Computed values

crystal; symmetry; case; measured; theory; calculated E_g [eV]
HgCsBrI2; P21/m; -; -; GW (G0W0 from PBEsol); 3.83
PtSn2VS7Te; Cm; -; -; HSE03; 0.00
TlCaBr3; P21/m; 2D slab, 1 ML; -; DFT-r2SCAN; 4.32
W3Cr2V3; Fmmm; -; -; mBEEF; 0.00
AgAuMn; I4mm; (100) slab, t_film = 8.3 Å; -; HSEsol; 0.00
Li4Sr4BiSb3; I4mm; -; -; DFT-HSE06; 1.24
ZrIn2; -; (001) film, about 14 Å thick, with Al for the outermost In; -; HISS; 0.00
K2Pd3Se4; Fmmm; (110) surface, 10.9 Å film; -; DFT-r2SCAN; 0.00
Zn4IrY5; P4/mmm; -; -; DFT-r2SCAN; 0.00
Ag3AuPt2; P-3m1; (0001) slab, t_film = 7.1 Å; -; DFT-HSE06; 0.00
Ag2CaSe2; P-3m1; (11-20) slab, t_film = 6.4 Å; -; GW (G0W0 from PBEsol); 2.14
Al2AuAgO4; P-6m2; -; -; DFT-r2SCAN; 0.76
ZnCdSeTe; Cc; (010) slab, t_film = 12.9 Å; -; HISS; 2.57
L12 NiFe3; Pm-3m; -; -; DFT-r2SCAN; 0.00
Nb2Hf2C3; C2/m; -; -; r2SCAN+SOC; 0.00
CoPS; P21/c; (010) slab, t_film = 8.0 Å; bulk CoPS (pyrite-type derivative, tetragonal): band gap = 0.4 eV (298 K); DFT (LDA); 0.00
YGe3; Cmcm; -; -; DFT-r2SCAN; 0.00
Al8RuFe3Ti4; P-43m; -; -; DFT-r2SCAN; 0.49
Ni2Mn; -; film with its surfaces parallel to the (001) planes, ≈11-Å-thick layer, film plane {100} in the underlying cubic frame; -; DFT-r2SCAN; 0.00
Nb2Hf2CN2; Imm2; -; -; DFT-HSE06; 0.00
GaInCo4Fe2; P4/mmm; -; -; PBEsol+DMFT; 0.00
Ga2IrLa5; Pbam; (100) slab, t_film = 11.9 Å; -; DFT-HSE06; 0.00
chalcopyrite ZnGeP2; I-42d; -; band gap = 2.0 eV (single crystal, absorption edge and electroreflectance); DFT-r2SCAN; 1.43
Cu2Ti; -; film with its surfaces parallel to the (10-10) planes, around 7 angstroms thick, outermost copper swapped out for silver; -; DFT-r2SCAN; 0.00
Zn3Cu2Au4; -; film with its surfaces parallel to the (001) planes, film thickness ~12 Å, plane indexed on the ordered lattice; -; DFT-HSE06; 0.00
BaAsF; Cmcm; -; -; DFT-r2SCAN; 0.00
CaLaPTe; R3m; (11-20) surface, 15.1 Å film; -; HSE12; 1.54
AgCuK4Cs6Sb4; P2/m; -; -; DFT-PBEsol; 1.10
Zn2SiF8; C2/m; (001) slab, t_film = 8.5 Å; -; r2SCAN+D3(BJ); 5.51
ZnBaO2; Pna21; (010) slab, t_film = 3.7 Å; -; HSE12; 3.77
Cs2TaF2Br4; C2/m; -; -; DFT-r2SCAN; 0.00
Ti2FeSi2; C2/m; (010) slab, t_film = 5.6 Å; -; DFT-PBEsol; 0.00